DFT results

When α-VSO5 (P4/n) (FM ordering) is calculated with B3LYP, the net magnetization is 0.1 μB/atom.
We ran LDA on cubic perovskite CsCaF3 and found that its electron effective mass is 0.44 m0.
Measurements on Cu (Fm-3m) find a volume of 11.79 Å³/atom (293 K, diffraction). When Cu is calculated with WC, the V/N is 11 Å³/atom.
We ran GGA-PBEsol on ilmenite-type AgBiO3 (remark: doubtful) and found that its electronic density of states near the Fermi level (within about 0.2 eV) is 0.241 states/eV per atom.
We ran LDA on RhCo2Ni (Pmm2) and found that its electronic density of states near the Fermi level (within about 0.2 eV) is 1.118 states/eV per atom, its spin polarization around the Fermi energy is -34.28 % and its largest atomic spin magnetic moment is 1.810 μ_B.
We ran r²SCAN on Ge3C (P2/m) and found that its d_min(C–first shell) is 1.510 Å and its maximum distance from C to its first-shell neighbors is 1.510 Å.
In experiments on ScRu (Pm-3m) at ambient pressure, the volume is 16.43 Å³/atom (diffraction). When B2 ScRu (Pm-3m) (at 2 GPa) is calculated with GGA-PBE, the V/N is 16 Å³/atom.
When Ti5SnAs6 (C2/m) is calculated with SevenNet-0 (machine-learned potential), the Hill shear modulus is 38.69 GPa and the VRH-averaged elastic modulus E is 102.9 GPa.
Experiment gives Li3Bi (Fm-3m) a band gap of 0.7 eV (thermal gap). We ran GGA-PBEsol on cubic Li3Bi (Fm-3m) and found that its computed energy band gap is 0.4 eV.
We ran GGA-PBEsol on Ba2ScSbO6 (P4/mmm) and found that its heat of formation is -2.7 eV per atom.
We ran WC on W3MoO12 (I4mm) and found that its computed E_g^dir is 0.332 eV.
When Al2RuFeO6 (R3) is calculated with GGA-PBEsol (remark: doubtful), the largest atomic spin magnetic moment is 3.419 μ_B.